SrZrN2 (R-3m): calculated and measured properties

Lattice constant c: calculated: GGA-PBEsol 17.61 Å; r2SCAN meta-GGA 17.77 Å; DFT-LDA 17.49 Å; GGA-PBE 17.8 Å; HSE06 hybrid DFT 17.72 Å | expt.: 17.676 Å (powder X-ray diffraction)
Lattice constant a: calculated: GGA-PBEsol 3.347 Å; GGA-PBE 3.387 Å; r2SCAN meta-GGA 3.376 Å; HSE06 hybrid DFT 3.363 Å; DFT-LDA 3.322 Å | expt.: 3.373 Å (powder X-ray diffraction)